crystal & space group & theory & cell volume per atom [Å^3/atom] & experiment \\
\hline
hexagonal NbTa$_{2}$C$_{3}$ & P-62m & GGA-PBEsol & 11.9 & - \\
FeSi-type PtAl & - & MEAM (force field) & 14.5 & - \\
SiGe3 & Cc & GGA-PBE & 20.9 & - \\
zinc-blende InP & - & GGA-PBEsol & 25.4 & volume = 25.41 Å³/atom (diffraction) \\